PBE gives monoclinic C2Hf3N3Zr2 (Cm) an E_form of -1.50 eV per atom.
PBE0 predicts that monoclinic niobium tetrabromide (NbBr4) (C2/m) has a calculated band gap of 2.51 eV.
LDA gives V2Se3Te (Pmn21) an electronic density of states near the Fermi level (within about 0.4 eV) of 0.618 states/eV per atom, a spin polarization near the Fermi level of -16.64 % and a largest local spin magnetic moment μ_spin of 0.775 Bohr magnetons.
PBE0 gives GaAlB2N4 (Pm) a calculated lowest direct bandgap of 6.163 eV.
SevenNet-0 (machine-learned potential) predicts that tetragonal Cs2CuF6Sb (P4/mmm) has a Hill shear modulus of 14.64 GPa, a VRH-averaged elastic modulus E of 37.87 GPa, a C11 of 85.81 GPa, a C12 of 28.65 GPa, a C13 of 17.95 GPa and a C33 of 26.09 GPa.
MACE-MPA-0 (machine-learned potential) gives rhombohedral Co6Zr7 (R-3m) a C44 of 23.41 GPa, an isotropic Poisson ratio (VRH) of 0.364, a longitudinal wave velocity of the polycrystalline aggregate of 4.981 km/s, a polycrystalline shear wave velocity of 2.305 km/s and a θD from elastic constants of 303.6 K.
r²SCAN gives trigonal Al3GaIn2N6 (P3m1) (remark: without LO-TO splitting) a highest-frequency Γ mode without LO–TO splitting of 830 cm-1.
SevenNet-l3i5 (machine-learned potential) predicts that β-tin (I4_1/amd) has an average volume per atom of 28.4 Å3/atom. In experiments on Sn (I41/amd), the volume is 27.06 Å³/atom (298 K, diffraction).
PET-MAD-S 1.6 (machine-learned potential) predicts that nickeline (nickel arsenide) (at 10 GPa) (remark: without LO-TO splitting) has a highest-frequency Γ mode without LO–TO splitting of 338 cm-1.
PBE gives a 2D sheet of SeTeW a calculated lowest direct bandgap of 1.314 eV.
LDA predicts that rutile titanium dioxide has an average volume per atom of 10.1 Å3/atom. Experiment gives it a volume of 10.41 Å³/atom (diffraction).
MACE-MPA-0+D3(BJ) (machine-learned potential) predicts that cotunnite hafnium oxide (-2% biaxial strain in the (010) plane) has a ΔE vs. the undeformed cell of 12.86 meV atom⁻¹ and a direction-averaged in-plane stress σip (positive for tension) of -10.61 GPa.
PBE predicts that wurtzite AlN (P63mc) (+1% uniaxial strain along [0001]) has a calculated lowest direct bandgap of 4.057 eV. Experimentally, unstrained AlN (P63mc) has a band gap of 6.0 eV (direct).
PET-OMat-S (machine-learned potential) gives tetragonal ordered Sc0.5Al0.5N (I4_1/amd) (at 9 GPa) an average volume per atom of 9.8 Å3/atom.
PBE+D3(BJ) gives TiS2 (P-3m1) (remark: without LO-TO splitting) a highest-frequency Γ mode without LO–TO splitting of 383 cm-1.
HSE06 gives tetragonal KO6ScSn2 (P4/mmm) a calculated lowest direct bandgap of 3.437 eV.
PBEsol predicts that hexagonal IrLi (P-6m2) has a unit-cell edge length a of 2.639 angstrom, a c lattice constant of 4.364 angstrom, a density ρ of 12.57 g cm⁻³, an average nearest-neighbor distance of 2.639 angstrom, a shortest center-to-vertex distance in the Ir coordination polyhedron of 2.639 angstrom and a distance from iridium to the furthest atom in its first coordination sphere of 2.661 angstrom. When IrLi (P-6m2) is measured, a = 2.649, c = 4.397 Å (diffraction).
PBE predicts that β-cobalt aluminide (at 9 GPa) has a calculated band gap of 0.00 eV. In experiments on CoAl (Pm-3m) at ambient pressure, the band gap is 0 eV (metallic, no gap).
PBE gives Hf2CuAl (P3m1) (on the lattice of Ti2CuAl) a basal-plane resistivity scaling figure of merit (ρ0λ) of 13.34 10⁻¹⁶ Ω m² and a ρ0λ along c of 32.28 10⁻¹⁶ Ω m².
PBEsol gives rhombohedral ordered CdSe0.5Te0.5 (R3m) a calculated lowest direct bandgap of 0.148 eV.
PBE predicts that antiperovskite Cr3NPt (+2.4% biaxial strain in the (111) plane) has a net magnetization of 0.37 μB per atom.
HSEsol gives tetragonal In2NP (P-4m2) a calculated band gap of 0.00 eV.
LDA predicts that SnSi4 (R-3m) has an E_form of 0.11 eV per atom.
vdW-DF-C09 predicts that rhombohedral magnesium germanium nitride (MgGeN2) (R-3m) (-1% biaxial strain in the (0001) plane) has a lowest zone-center optical phonon frequency (negative if imaginary) of 224.0 cm-1.